First-principles data

crystal	space group	case	functional	result	expt.
FeB-type HfSi	-	-	DFT-PBEsol	unit-cell parameter a 6.830 angstrom; unit cell dimension b 3.761 angstrom; length of lattice vector c 5.204 angstrom	a = 6.889, b = 3.772, c = 5.223 Å (diffraction, on the paper's own axes)
alpha-quartz SiO2	P3121	-	DFT-PBEsol	unit-cell parameter a 4.958 angstrom; length of lattice vector c 5.453 angstrom; ρ 2.578 g/cc; mean nearest-neighbour (NN) spacing 1.621 angstrom; mean bond length at the Si site for 4-fold coordination 1.623 angstrom	a = 4.9, c = 5.4 Å (quartz, single crystal), density = 2.65 g/cm³ (β-quartz (low-temperature, trigonal), 298 K)
Sc6InN7	C2/m	C replacing N (C(N)) (site 2 of 4), 1 in 14	DFT-PBEsol	unit-cell parameter a 13.93 angstrom; unit cell dimension b 3.188 angstrom; length of lattice vector c 7.799 angstrom; average distance from the dopant site to its 6 nearest neighbors 2.261 angstrom; relative change in volume per atom 0.789 %	-
Ta2NbC3	P-6m2	O replacing C (O(C)) (next to 2 Nb and 3 Ta), 1 in 18	DFT-r2SCAN	unit-cell parameter a 3.701 angstrom; length of lattice vector c 13.24 angstrom; average distance from the dopant site to its 5 nearest neighbors 2.204 angstrom; relative change in volume per atom -0.235 %	-
Ti2AlN3	P-1	-	DFT-r2SCAN	unit-cell parameter a 4.170 angstrom; unit cell dimension b 5.130 angstrom; length of lattice vector c 5.921 angstrom	-
SiGe5C6	P31m	-	DFT-r2SCAN	unit-cell parameter a 5.515 angstrom; length of lattice vector c 5.494 angstrom	-
cuprite Cu2O	-	-	DFT-PBEsol	unit-cell parameter a 4.224 angstrom	a = 4.27 Å
Si13C3	Pm	-	DFT-PBE	unit-cell parameter a 6.183 angstrom; unit cell dimension b 3.541 angstrom; length of lattice vector c 11.94 angstrom; ∠(a, c) of the conventional cell 90.00 °	-